DFT results

Formula; Space group; Case; experiment; Theory; Remark; Calculated direct band gap [eV]
CsB3O5; P212121; -; optical gap 7.42 eV (absorption edge); revPBE+D3; -; 5.62
tetragonal TlInTe2; I4/mcm; on the r2SCAN+rVV10 structure; -; PBE0; -; 1.66
Rb2AgVS4; Fddd; structure relaxed with r2SCAN+rVV10; -; mTASK; -; 2.10
rock-salt LiI; -; -; band gap 5.9 eV; HSE06, corrected for spin-orbit coupling; -; 4.93
TaCl5; C2/m; -; -; vdW-DF2; -; 2.53
argyrodite Ag8GeS6; -; -; band gap 1.4 eV (single crystal); PBE; it relaxed far from the starting structure; 0.64
alpha-MgH2; -; -; -; HSE06; -; 5.78
rhombohedral S; R-3; -; -; r2SCAN0; -; 4.26
argyrodite-type Ag7AsS6; -; -; -; revPBE+D3; -; 0.52
Mg10Si3O14(OH)4; Pnn2; -; -; vdW-DF3-opt2; -; 5.16
RbTbSe2; R-3m; -; -; PBEsol; 4f levels left out; 2.48
BaCuTeF; P4/nmm; using the r²SCAN-relaxed structure; band gap 2.3 eV (298 K, bulk sample); r2SCAN with spin-orbit coupling; -; 1.07
NbS2Cl2; C2/m; structure relaxed with r2SCAN+rVV10; -; G0W0@HSE06; -; 3.14
C; Fd-3m; using the r²SCAN-relaxed structure; smallest direct gap 7.02 eV (diamond, single crystal, 295 K, type IIb, optical); DD-RSH-CAM; -; 7.44
Pb2(VO)3(SeO3)5; Pnma; r2SCAN+U relaxed structure; -; TASK; -; 1.69
HgSO4; Pmn21; -; -; RPBE; it relaxed far from the starting structure; 1.93
ZrSe3; P21/m; structure relaxed with r2SCAN+rVV10; -; QSGW with the vertex; -; 1.59
Cs2AgInCl6 double perovskite; Fm-3m; -; -; BEEF-vdW; -; 1.34
Sr2Si5N8; Pmn21; using the r²SCAN-relaxed structure; optical gap 4.4 eV (approximate, reflection spectrum); PBE0; -; 5.23
1:2 ordered perovskite Ba3MgTa2O9; -; using the r²SCAN-relaxed structure; -; QSGW; -; 6.83
Cs2ZnGe3Se8; P212121; -; band gap 2.31 eV (orthorhombic); B3LYP; it relaxed far from the starting structure; 2.73
Ag2Mo2O7; P-1; -; smallest direct gap 2.71 eV (diffuse reflectance); PBE0; it relaxed far from the starting structure; 4.21
BaSn2S5; Pccn; structure relaxed with r2SCAN+rVV10; -; G0W0@HSE06; -; 3.04
perovskite NdScO3; -; using the r²SCAN-relaxed structure; NdScO3 (Pnma): band gap 5.52 eV (film, ellipsometry); G0W0@PBE; 4f levels left out; 6.72
Tl2TeBr6; P4/mnc; -; optical gap 2.06 eV (optical); r2SCAN; -; 2.51
tolbachite (CuCl2); -; -; -; SCAN; -; 1.47
Li2MoO3(TeO3); P21/c; -; -; HSE06; -; 4.39
SrHI3O9; P21/c; on the r2SCAN structure; -; HSE06; -; 4.59
BiCuOSe; P4/nmm; -; -; B3LYP; -; 1.38
wolframite-type MgMoO4; -; -; MgMoO4 (C2/m): band gap 4.97 eV (single crystal, optical absorption edge); B3LYP; -; 4.30
LiCu3TiS4; P-43m; -; -; r2SCAN+rVV10; -; 2.12
orpiment (As2S3); -; structure relaxed with r2SCAN+rVV10; As2S3 (phase not stated): smallest direct gap 2.9 eV (single crystal, optical absorption and reflectivity); QSGW with the vertex; -; 3.36